At the EAM (force field) level, Fe8CuNi3 (space group P-3m1) (pressurized to 4 GPa) shows a volume per atom of 11.2 A^3/atom. At the PBE level, NaSb (space group P21/c) (+3% uniaxial deformation along [100]) shows a lattice constant a of 7.001 angstrom, a unit-cell edge length b of 6.364 angstrom, a c of 12.59 angstrom, a crystallographic density D_x of 3.917 g/cc, a mean nearest-neighbour distance of 3.079 angstrom and a distance from antimony to the closest atom in its first coordination shell of 2.894 angstrom. When NaSb (P21/c) is measured, a = 6.8, b = 6.34, c = 12.48 Å (experimental cell quoted from Crystal Structures 1, on the paper's own axes). When unstrained NaSb (P21/c) is measured, the density is 4.03 g/cm³ (X-ray). At the PBEsol+D3(BJ)-ATM level, In2GaAlO6 (space group P-6m2) shows a Debye characteristic temperature from elastic data of 545.1 K. According to PBE, NbReB (space group Fmmm) (+1.5% uniaxial strain along [001]) has a longest center-to-vertex distance in the Nb coordination polyhedron of 3.085 angstrom and a mean transverse normal strain of -0.413 %. At the PBE+D3(BJ) level, CuSbPCl (space group P3m1) (-2.25% biaxial strain parallel to (0001), zero out-of-plane strain) shows a strain energy of 10.47 meV per atom. According to vdW-DF2, BAl3PSbAs2 (space group Amm2) (remark: doubtful) has a conduction-band effective mass of 0.25 m_e. At the r2SCAN level, Cd3SiS (space group P3m1) shows a crystallographic density D_x of 6.109 g/cc, a mean nearest-neighbour distance of 2.752 angstrom, a lattice constant a of 3.657 angstrom, a c of 9.325 angstrom and an average Cd-site bond length (10 nearest neighbors) of 3.161 angstrom. According to PET-OMAD-S (machine-learned potential), Hf2SnSiO8 (space group I-4m2) (-1.2% uniaxial deformation along [110]) has a volume per atom of 11.8 A^3/atom. According to MACE-MPA-0 (machine-learned potential), InGa2AlO6 (space group Cm) has a lowest optical phonon frequency at Γ (imaginary shown as negative) of 86.68 cm^-1. At the PBE level, Nb2ZrTiO8 (space group Pmm2) (remark: doubtful: it includes the strain energy of another functional's geometry) shows a formation energy per atom of -2.79 eV per atom. According to rVV10, WZrSe4 (space group P3m1) has a volume per atom of 23.8 A^3/atom. According to HSE06@PBE, CdSiO3 (space group C2/m) (pressurized to 6 GPa) has a calculated band gap of 3.26 eV. When CdSiO3 (P21/c) at ambient pressure is measured, the band gap is 5.1 eV (powder, 10 K, synchrotron UV-VUV luminescence excitation edge).